When Br (Cmce) is measured, the volume is 32.25 Å³/atom (80 K, diffraction). At the r²SCAN+rVV10 level, Br in Cmce shows a volume of 30 Å^3/atom.
Experiment gives In2Si2O7 (C2/m) a volume of 11.89 Å³/atom (300 K, diffraction). According to DFT-PBE, thortveitite-type In2Si2O7 has a volume of 12 Å^3/atom.
At the DFT-r2SCAN level, Co3Pt4In in P4/mmm, no. 123 shows a volume of 14 Å^3/atom.
Measurements on Bi2HgS4 (C2/m) find a volume of 25.32 Å³/atom (diffraction). At the DFT-r2SCAN level, grumiplucite (Bi2HgS4) in C2/m shows a volume of 26 Å^3/atom.